Calculated properties

V2PAsS6 (space group No. 8), nanosheet, 1L nanosheet
functional: DFT-LDA
remark: doubtful: it includes the strain energy of another functional's geometry
ΔHf: -0.58 eV/atom

baddeleyite-type titanium dioxide(001) surface (space group No. 14), 7.5 Å thin film
functional: DFT (PBE)
calculated electronic band gap: 2.81 eV
experiment: bulk TiO2 (anatase, I41/amd): band gap 3.2 eV (bulk value)

L10 CoPt(110) surface, 9.5 Å thin film
functional: DFT (PBE)
surface energy per unit area: 2.16 J m⁻²

Mg3ICl5 (space group No. 157)
functional: r2SCAN+D3(BJ)
unit-cell edge length a: 6.403 angstrom
c: 6.274 angstrom
theoretical density: 2.811 g/cc
avg. NN distance rNN: 2.527 angstrom
mean interlayer distance: 6.274 angstrom

TiNbCN (space group No. 123)
functional: DFT (PBEsol)
unit-cell edge length a: 3.074 angstrom
c: 4.326 angstrom

TiMg(110) surface (space group No. 221), 9.4 Å thin film
functional: DFT (PBEsol)
surface energy per unit area: 1.09 J m⁻²

Mg3Cd3SeTe5 (space group No. 156), neutral antisite Cd on the Te sublattice (site 1 of 5), calculated in a cell of 36 atoms
functional: DFT (PBEsol)
calculated widest DOS gap near the Fermi level EF: 0.790 eV
calculated energy separation between the highest filled and lowest empty states: 0.000 eV

α-lead dioxide(100) surface (space group No. 60), 5.1 Å thin film
functional: DFT (PBEsol)
calculated electronic band gap: 0.55 eV
experiment: bulk PbO2 (β, P42/mnm): optical gap 1.7 eV

SnSb (space group Pmna)
functional: PET-OMAD-S (machine-learned potential)
atomic volume: 27.6 Å³ per atom
experiment: SnSb (Fm-3m): volume 28.79 Å³/atom (diffraction)

ScInNb2S4Se4 (space group Cm)
functional: r2SCAN+rVV10
atomic volume: 23.1 Å³ per atom

tetragonal strontium zirconate (space group No. 140)
functional: r2SCAN+rVV10
remark: doubtful: it includes the strain energy of another functional's geometry
ΔHf: -3.69 eV/atom
experiment: SrZrO3 (Pnma): formation enthalpy -1767.3 kJ/mol (298 K)

Co2Ta3Nb3S12 (space group P321)
functional: PET-OMat-S (machine-learned potential)
Hill shear modulus: 63.64 GPa
VRH-averaged elastic modulus E: 150.7 GPa
highest zone-center phonon frequency of the computed cell: 394.7 cm-1
ΔE_mix vs. P6322 CoTa3S6 and P6322 CoNb3S6: -1.493 meV per atom

In2GaSb3 (space group No. 44)
functional: PW91
lowest optical-branch frequency at the BZ center (negative for an imaginary mode): 42.41 cm-1

Hf (hafnium) (space group No. 191), (0001) slab, 16.2 Å thin film
functional: MS2
remark: doubtful: it includes the strain energy of another functional's geometry
surface energy per unit area: 1.91 J m⁻²

Ta2O5 (tantalum pentoxide) (space group No. 65), (110) slab, 11.1 Å thin film
functional: SevenNet-0 (machine-learned potential)
surface energy per unit area: 0.58 J m⁻²

SnSi5C6 (space group No. 8), B substituting for Si (site 3 of 5), 1-in-10 replacement
functional: DFT (PBEsol)
unit-cell edge length a: 16.33 angstrom
lattice parameter b: 3.099 angstrom
c: 5.165 angstrom
⟨dNN⟩ (dopant site, 4-fold coordination): 1.747 angstrom
ΔV_atom/V_atom: -2.914 %

ordered Si0.5Ge0.1Sn0.4 (space group No. 8)
functional: MACE-MPA-0 (machine-learned potential)
ΔHf: 0.11 eV/atom

monoclinic indium monoselenide (space group No. 12), nanosheet, number of layers: 2
functional: r2SCAN+D3(BJ)
IP: 5.65 eV

Sc2Sb2S3Te3 (space group Cm)
functional: PBE+D3(BJ)
mean interlayer distance: 9.561 angstrom

Al5GaN6 (space group No. 157), C substituting for N (site 3 of 3), 16.7% C-doped
functional: DFT (PBE)
net spin magnetisation per cell: 0.999 μ_B
maximum local spin moment: 0.178 μ_B

β-InGaO3(100) surface, 19.4 Å thin film
functional: DFT (PBE)
calculated electronic band gap: 1.60 eV
experiment: bulk InGaO3 (β-Ga2O3 type, C2/m): band gap 3.3 eV (approximate)

GeBiSbTe4, sheet
functional: DFT-LDA
remark: doubtful
IP: 5.26 eV

MgY2NiAg (space group No. 65)
functional: r2SCAN meta-GGA
DOS within ~0.4 eV of EF: 0.708 states/eV per atom

wurtzite boron phosphide(10-10) surface, 5.5 Å thin film
functional: TPSS
remark: doubtful: it includes the strain energy of another functional's geometry
surface energy per unit area: 1.38 J m⁻²

ordered W0.6Mo0.4(100) surface (space group No. 12), 6.4 Å thin film
functional: DFT (PBE)
DOS within ~0.2 eV of EF: 0.975 states/eV per atom

RuCuAl4 (space group R-3m), (11-20) surface, 4.1 Å film
functional: DFT (PBEsol)
avg. NN distance rNN: 2.440 angstrom
extent of the slab's atomic coordinates along the surface normal: 2.130 angstrom
minimum nearest-neighbour distance: 2.402 angstrom

ordered Ga0.5Al0.5N (space group No. 8)
functional: DFT (PBE)
minimum nearest-neighbour distance: 1.898 angstrom

TaC (tantalum carbide) (space group No. 216), (110) slab, 6.7 Å thin film
functional: DFT (PBEsol)
remark: doubtful: it includes the strain energy of another functional's geometry
surface energy per unit area: 2.52 J m⁻²
experiment: TaC (phase not stated): mean surface energy 1.29 J/m² (1373 K)

ordered Cs1.5K0.5PtC2 (space group No. 156)
functional: DFT (PBE)
remark: doubtful
mean electronic dielectric constant ε∞: 6.616

cubic palladium diselenide, P substituting for Se, 1-in-16 replacement
functional: DFT (PBE)
energy of substitution: -0.15 eV

BaGe (barium monogermanide) (space group No. 63), Cs substituting for Ba, 1-in-16 replacement
functional: DFT-LDA
DOS within ~0.4 eV of EF: 0.433 states/eV per atom

ordered Ge0.5Sn0.5O2(001) surface (space group No. 14), 5.1 Å thin film
functional: HSE06@PBE
CBM depth below vacuum: 6.12 eV